{"compound": "NdGa3(BO3)4", "space_group": "R32", "method": "r2SCAN meta-GGA", "cell volume per atom [Å³ per atom]": 10, "experiment": "volume 9.77 Å³/atom (diffraction)"}
{"compound": "ordered Mg0.4Cd0.2Zn0.4S", "space_group": "I-4m2", "method": "phonons at Γ and the response to a field (r2SCAN+rVV10)", "static dielectric constant used in AMSET": 7.6, "effective polar optical phonon energy [meV]": 43}
{"compound": "Fe13Co2", "space_group": "C2/m", "method": "r2SCAN meta-GGA", "plasma frequency anisotropy ωp,mid/ωp,max along the principal axes": 1, "solar-weighted absorptance of a planar surface [%]": 39, "visible light transmission (VLT) at 10 nm film thickness [%]": 24, "plasmonic figure of merit −ε′/ε″ at 633 nm": 0.08, "reflectance R at λ = 633 nm [%]": 55, "reflectance difference between polarizations at 633 nm [points]": 1}
{"compound": "Na2GeTeO6", "space_group": "P-31c", "method": "an optimally tuned hybrid with spin-orbit coupling", "calculated bandgap energy [eV]": 6.3}